When NbN (space group Fm-3m, no. 225) is calculated with DFT-PBE, the single-crystal elastic constant C44 is 79.48 GPa, the ν_H is 0.313, the polycrystalline P-wave velocity is 7.693 km/s, the transverse elastic wave velocity in the polycrystal is 4.014 km/s and the Debye temperature from elastic constants is 605.3 K. Measurements on it find a C44 of 117 GPa (295 K, neutron scattering), a Poisson's ratio of 0.26 (sound velocity) and a Debye temperature of 363 K (calorimetric, heat capacity). Measurements on NbN (hexagonal epsilon-NbN, P63/mmc) find a longitudinal speed of sound of 8.77 km/s (ceramic, 300 K, ultrasonic interferometry) and a transverse speed of sound of 4.91 km/s (ceramic, 300 K, ultrasonic interferometry).

We ran PET-OMat-S (machine-learned potential) on SnZnSSe (space group P4/mmm, no. 123) and found that its single-crystal elastic constant C44 is 20.48 GPa, its ν_H is 0.278, its polycrystalline P-wave velocity is 4.082 km/s, its transverse elastic wave velocity in the polycrystal is 2.263 km/s and its Debye temperature from elastic constants is 267.1 K.

When Mg3Na2P2S (space group P4/mmm, no. 123) is calculated with PET-OMAD-S (machine-learned potential), the single-crystal elastic constant C44 is 27.28 GPa, the ν_H is 0.263, the polycrystalline P-wave velocity is 6.256 km/s, the transverse elastic wave velocity in the polycrystal is 3.549 km/s and the Debye temperature from elastic constants is 441.6 K.

We ran DFT-PBE on InGaPSb (space group P3m1, no. 156) and found that its single-crystal elastic constant C44 is 22.96 GPa.

We ran DFT-PBEsol on cubic perovskite CsPbCl3 and found that its single-crystal elastic constant C44 is 4.72 GPa, its ν_H is 0.324, its polycrystalline P-wave velocity is 3.029 km/s, its transverse elastic wave velocity in the polycrystal is 1.548 km/s and its Debye temperature from elastic constants is 157.2 K. When it is measured, the C44 is 5.04 GPa (by ultrasound), the Poisson's ratio is 0.373 (cubic perovskite, 323 K, Hill average of single-crystal constants, pulse ultrasonic elastic constants), the longitudinal speed of sound is 2.594 km/s (cubic perovskite, single crystal, 323 K, isotropic Hill average from single-crystal elastic constants, ultrasonic pulse), the transverse speed of sound is 1.166 km/s (cubic perovskite, single crystal, 323 K, isotropic Hill average from single-crystal elastic constants, ultrasonic pulse) and the Debye temperature is 119 K (cubic perovskite, single crystal, 323 K, from elastic constants, isotropic Hill average from single-crystal elastic constants, ultrasonic pulse).

When BaPbGe2O6 (space group P4/mmm, no. 123) is calculated with MACE-MPA-0 (machine-learned potential), the single-crystal elastic constant C44 is 129.7 GPa, the ν_H is 0.263, the polycrystalline P-wave velocity is 5.896 km/s, the transverse elastic wave velocity in the polycrystal is 3.345 km/s and the Debye temperature from elastic constants is 479.4 K.

When GaAlN2 (space group R3m, no. 160) (keeping the InAlN2 lattice) is calculated with PET-OMAD-S (machine-learned potential), the single-crystal elastic constant C44 is 80.19 GPa, the ν_H is 0.110, the polycrystalline P-wave velocity is 7.216 km/s, the transverse elastic wave velocity in the polycrystal is 4.778 km/s and the Debye temperature from elastic constants is 663.5 K.

We ran PET-OMat-S+D3(BJ) (machine-learned potential) on In4Te2SeS (space group P3m1) and found that its single-crystal elastic constant C44 is 8.69 GPa and its ν_H is 0.294.

We ran MACE-MPA-0 (machine-learned potential) on Mg6ZnSe7 (space group R-3m, no. 166) and found that its single-crystal elastic constant C44 is 35.99 GPa, its ν_H is 0.248, its polycrystalline P-wave velocity is 5.071 km/s, its transverse elastic wave velocity in the polycrystal is 2.934 km/s and its Debye temperature from elastic constants is 353.7 K.

When ZrSi (space group Fm-3m, no. 225) (keeping the ZrAs lattice) is calculated with DFT-PBE, the single-crystal elastic constant C44 is 23.18 GPa.

When In3GaTe4 (space group P3m1, no. 156) is calculated with PBE+D3(BJ), the single-crystal elastic constant C44 is 11.68 GPa and the ν_H is 0.251.

We ran DFT (LDA) on Rb (space group Im-3m, no. 229) and found that its single-crystal elastic constant C44 is 3.49 GPa and its ν_H is 0.354. As measured, it has a C44 of 1.64 GPa (single crystal, 298 K) and a Poisson's ratio of 0.292 (bcc).

We ran MACE-MPA-0 (machine-learned potential) on Li2NbOsO6 (space group R-3, no. 148) and found that its single-crystal elastic constant C44 is 80.97 GPa.

When Mg3Fe3As4 (space group P-43m, no. 215) is calculated with PET-OMat-S (machine-learned potential) (remark: not the ground state), the single-crystal elastic constant C44 is 26.10 GPa.

We ran PET-OMat-S (machine-learned potential) on InAuSb2 (space group R3m, no. 160) and found that its single-crystal elastic constant C44 is 3.56 GPa, its ν_H is 0.426, its polycrystalline P-wave velocity is 2.736 km/s, its transverse elastic wave velocity in the polycrystal is 0.980 km/s and its Debye temperature from elastic constants is 103.4 K.

When GaAlS3 (space group R32, no. 155) is calculated with MACE-MPA-0+D3(BJ) (machine-learned potential), the single-crystal elastic constant C44 is 28.42 GPa, the ν_H is 0.337, the polycrystalline P-wave velocity is 6.396 km/s, the transverse elastic wave velocity in the polycrystal is 3.174 km/s and the Debye temperature from elastic constants is 407.4 K.

When Al5PAs4 (space group I-4m2) is calculated with MACE-MPA-0 (machine-learned potential), the single-crystal elastic constant C44 is 50.59 GPa, the ν_H is 0.314, the Vickers hardness (empirical model) is 5.575 GPa, the polycrystalline P-wave velocity is 6.341 km/s, the transverse elastic wave velocity in the polycrystal is 3.301 km/s and the Debye temperature from elastic constants is 387.7 K.

We ran EAM (force field) on CoPtNi2 (space group R-3m) and found that its single-crystal elastic constant C44 is 54.87 GPa, its ν_H is 0.353, its polycrystalline P-wave velocity is 4.492 km/s, its transverse elastic wave velocity in the polycrystal is 2.141 km/s and its Debye temperature from elastic constants is 314.2 K.

We ran PET-OMAD-S (machine-learned potential) on Sn2SiGe3 (space group P3m1) and found that its single-crystal elastic constant C44 is 25.76 GPa, its ν_H is 0.272, its Vickers hardness (empirical model) is 4.496 GPa, its polycrystalline P-wave velocity is 4.300 km/s, its transverse elastic wave velocity in the polycrystal is 2.406 km/s and its Debye temperature from elastic constants is 269.1 K.

When TiNbCuAl5 (space group P4/mmm, no. 123) is calculated with PET-MAD-S 1.6 (machine-learned potential), the single-crystal elastic constant C44 is 87.25 GPa, the ν_H is 0.200, the polycrystalline P-wave velocity is 7.079 km/s, the transverse elastic wave velocity in the polycrystal is 4.336 km/s and the Debye temperature from elastic constants is 573.6 K.

When FeCoPt (space group I4mm, no. 107) is calculated with MACE-MPA-0 (machine-learned potential), the single-crystal elastic constant C44 is 105.9 GPa, the ν_H is 0.315, the polycrystalline P-wave velocity is 4.849 km/s, the transverse elastic wave velocity in the polycrystal is 2.520 km/s and the Debye temperature from elastic constants is 355.9 K.

We ran SevenNet-0+D3(BJ) (machine-learned potential) on MoSeTe (space group P-6m2, no. 187) and found that its single-crystal elastic constant C44 is 8.13 GPa.

When W (space group Im-3m) is calculated with DFT-PBEsol, the single-crystal elastic constant C44 is 150.9 GPa, the ν_H is 0.291, the polycrystalline P-wave velocity is 5.248 km/s, the transverse elastic wave velocity in the polycrystal is 2.848 km/s and the Debye temperature from elastic constants is 377.5 K. Experiment gives W (Im-3m) a C44 of 153 GPa (single crystal), a Poisson's ratio of 0.28 (bulk), a longitudinal speed of sound of 5410 m/s (polycrystal, drawn), a transverse speed of sound of 2.887 km/s (293 K, annealed) and a Debye temperature of 400 K (compiled low-temperature limit).

We ran SevenNet-l3i5 (machine-learned potential) on NiCuAl4 (space group P4/mmm, no. 123) and found that its single-crystal elastic constant C44 is 45.76 GPa.